La$_3$Cu$_2$Sn$_4$ (C2/m, monoclinic), keeping the La$_3$Au$_2$Sn$_4$ lattice; r2SCAN+rVV10; mean density of states in a window of roughly ±0.2 eV centred on E$_F$: 0.412 states/eV per atom
C$_{48}$H$_{20}$Cl$_4$ (P$\bar{1}$, triclinic); r2SCAN+D3(BJ) (remark: doubtful: two programs disagree under rVV10); cell length a: 3.977 Å [measured: a = 4.074, b = 14.151, c = 14.771 Å (single crystal, 200 K, single-crystal X-ray diffraction, on the paper's own axes)]
Sc$_2$Ni$_2$Zn (Immm, orthorhombic), biaxial ε$_∥$ = -0.75%, (010) plane; r²SCAN; longest Zn–neighbour distance in the first coordination sphere: 2.470 Å; strain along the (010) plane normal: 0.649 %
Ca4PSe2Cl (I4/mmm); MACE-MPA-0 (machine-learned potential); bulk modulus: 44 GPa
Li$_2$MgCl$_4$ (Cmmm, orthorhombic); LDA; mean atomic volume: 18.1 A^3/atom
Mo$_2$TaV$_3$C$_4$ (P$\bar{3}$m1, trigonal); GGA-PBEsol; lowest ω$_{opt}$(Γ) (< 0 if imaginary): -82.00 cm^-1
AlMo (C2/m); optPBE-vdW; enthalpy of formation: -0.14 eV/atom
Nb$_5$Mn (Cmmm, orthorhombic); LAK; mean density of states in a window of roughly ±0.2 eV centred on E$_F$: 0.927 states/eV per atom
MgCu2TiS4 (I-4); MACE-MPA-0 (machine-learned potential); enthalpy of formation: -0.90 eV/atom
Mo2As2P (Cm); GGA-PBEsol; enthalpy of formation: -0.37 eV/atom
Ge$_2$Bi$_2$S$_5$ (P$\bar{3}$m1, trigonal), biaxial ε$_∥$ = +2.4%, (0001) plane; r2SCAN+rVV10; photon energy at which the absorption coefficient reaches 10 μm⁻¹: 1.548 eV; optical reflectivity at a wavelength of 589 nm: 49.63 %; refractive index at 589 nm: 5.132; absorption index k at 589 nm: 1.775; refractive index at 193 nm: 0.851; absorption index k at 193 nm: 1.674
antimony pentachloride (P6$_3$/mmc, hexagonal); HSE06+D3; calculated bandgap energy: 3.18 eV
Ta$_3$Ir$_3$Ge$_2$Si (P$\bar{6}$2m, hexagonal); HSE06 (remark: doubtful: it includes the strain energy of another functional's geometry); enthalpy of formation: -0.63 eV/atom
SrPbIn$_2$Al$_2$Te$_8$ (P422, tetragonal); r²SCAN; bulk modulus: 26 GPa
CdZn$_2$Se$_3$ (P3m1, trigonal); GGA-PBEsol; calculated bandgap energy: 0.64 eV
Cd$_7$STe$_6$ (R3m, rhombohedral); HSE06; cell length a: 4.573 Å; lattice constant c: 78.48 Å; density: 5.555 g/cc; average nearest-neighbor distance: 2.775 Å; minimum first-shell distance around S: 2.553 Å; longest S–neighbour distance in the first coordination sphere: 2.712 Å
Zr4Ni5Au3Sn4 (P-43m); r²SCAN (remark: doubtful); mean density of states in a window of roughly ±0.4 eV centred on E$_F$: 0.354 states/eV per atom
Sc2CuGaO5 (P3m1); TPSSh (remark: doubtful: the run may have ended in a false, metastable or unconverged electronic or spin state); calculated bandgap energy: 0.27 eV
Sr$_2$Au$_2$PAs (P$\bar{6}$m2, hexagonal), +1.2% uniaxial strain parallel to [11$\bar{2}$0]; PBEsol+D3; mean atomic volume: 23.0 A^3/atom
hexagonal Gd2O3 (P-3m1), +1% biaxial strain in the (10-10) plane; SOGGA11; total magnetic moment per atom: 2.80 μ_B/atom
Ca$_3$La$_6$BC$_2$Pb$_3$ (C2/m, monoclinic); optB88-vdW (remark: doubtful: it includes the strain energy of another functional's geometry); enthalpy of formation: -0.44 eV/atom
silicon diselenide (P$\bar{3}$m1, trigonal); mBEEF; calculated minimum direct band gap: 1.663 eV
Au$_2$CdSiS$_4$ (Pmn2$_1$, orthorhombic); PET-OMat-S (machine-learned potential); G$_{VRH}$: 6.30 GPa; Young's modulus (Voigt–Reuss–Hill average): 15.74 GPa; Hill-averaged Poisson ratio: 0.250; longitudinal acoustic velocity (polycrystalline average): 1.831 km/s; transverse sound velocity v$_t$ of the polycrystalline aggregate: 1.058 km/s; elastic Debye temperature θ$_D$: 120.5 K
K2PbCl4 (C2/m), -1.6% biaxial strain in the (001) plane; HSE06; mean atomic volume: 31.7 A^3/atom